Calculations on RbHI2 in #140 with HSE06 hybrid DFT yield a calculated energy gap of 4.71 eV.
Calculations on Ni2Se3 in R-3c with HSE06 hybrid DFT yield a calculated energy gap of 0.00 eV.
Calculations on the (110) surface of PdAu2Sn2Sb2 in C2/m (11.8 Å film) with HISS+SOC yield a calculated energy gap of 0.00 eV.
Calculations on Sn2SrRb2Se4 in #12 with r2SCAN meta-GGA yield a calculated energy gap of 0.98 eV.
Calculations on SnAgLu(10-10) surface in #186 (8.0 Å thick film) with HISS yield a calculated energy gap of 0.00 eV.
Calculations on α-AuTi(100) surface (9.9 Å thick film) with DFT-LDA yield a calculated energy gap of 0.00 eV.
With HSE06 hybrid DFT, we obtain for the (100) surface of GeSiC2 in Ama2 (5.3 Å film) a calculated energy gap of 0.71 eV.
Calculations on AlIn4PSb4(100) surface in #44 (4.4 Å thick film) with HSE06 hybrid DFT yield a calculated energy gap of 1.81 eV.
Calculations on anti-ThCr2Si2-type BiGd2O2(100) surface (7.7 Å thick film) with HSE06 hybrid DFT yield a calculated energy gap of 0.00 eV.
With HSE06+D3(BJ), we obtain for Sn2Ti2NbS10 in #12 a calculated energy gap of 0.00 eV.
Calculations on the (100) surface of BaNiAuP in P4/nmm (7.7 Å film) with HISS yield a calculated energy gap of 0.00 eV.
With DFT (PBEsol), we obtain for Na2TiTeO6 in R3 a calculated energy gap of 2.54 eV.
With OFR2, we obtain for Ti3NbAl12 in Im-3m a calculated energy gap of 0.00 eV.
With HSE06 hybrid DFT, we obtain for GaZnAg(100) surface in #107 (12.1 Å thick film) a calculated energy gap of 0.00 eV.
With MS-B86bl, we obtain for Au6La2Ca in #191 a calculated energy gap of 0.00 eV.
Calculations on scheelite-type MoCaO4 with DD-r2SCANH yield a calculated energy gap of 5.89 eV. In the lab, MoCaO4 (I41/a) shows a band gap of 4.5 eV (tetragonal scheelite, single crystal, optical absorption).
Calculations on MoZr2Mg(110) surface in #123 (7.2 Å thick film) with r2SCAN meta-GGA yield a calculated energy gap of 0.00 eV.
With r2SCAN+SOC, we obtain for Zr3C2N in P-3m1 a calculated energy gap of 0.00 eV.
Calculations on AlGa3Sc2N6 in #12 with r2SCAN+SOC yield a calculated energy gap of 2.12 eV.
With DFT (PBEsol), we obtain for Ga2VZr6(10-10) surface in #189 (19.6 Å thick film) a calculated energy gap of 0.00 eV.
Calculations on CoPS in #31 with HSE06 hybrid DFT yield a calculated energy gap of 1.14 eV. In the lab, CoPS (pyrite-type derivative, tetragonal) shows a band gap of 0.4 eV (298 K).
Calculations on orthorhombic CuGeO3 with PBEsol+DMFT (remark: not the ground state) yield a calculated energy gap of 2.83 eV. In experiments on it, the band gap is 3.5 eV (orthorhombic chain germanate, optical absorption).
Calculations on Sn2S3Te in #26 with HSE06+D3(BJ) (remark: doubtful) yield a calculated energy gap of 0.30 eV.
With HSE12, we obtain for Ni3Nb(0001) surface in #166 (19.2 Å thick film) a calculated energy gap of 0.00 eV.
Calculations on Mo2AgCu3Te8 in #22 with SG4 (remark: doubtful: the gap is so narrow that the bands may be crossed or inverted) yield a calculated energy gap of 0.11 eV.
With r2SCAN+SOC, we obtain for Au4PtY5(110) surface in #123 (10.0 Å thick film) a calculated energy gap of 0.00 eV.
With PBEsol+DMFT, we obtain for CoSnMgF6(11-20) surface in #149 (5.3 Å thick film) a calculated energy gap of 5.46 eV.
Calculations on MoZrSi(001) surface in #62 (4.1 Å thick film) with HSE06 hybrid DFT yield a calculated energy gap of 0.00 eV.
With HSE06 hybrid DFT, we obtain for TaZrCrC3(010) surface in #44 (4.5 Å thick film) a calculated energy gap of 0.00 eV.
With r2SCAN+SOC, we obtain for LuFrS2(11-20) surface in #166 (9.9 Å thick film) a calculated energy gap of 2.35 eV.
Calculations on GaIn3NAs3(010) surface in #8 (8.1 Å thick film) with HSE06 hybrid DFT yield a calculated energy gap of 1.36 eV.
Calculations on NiPdCo4 in #38 with DFT (PBEsol) yield a calculated energy gap of 0.00 eV.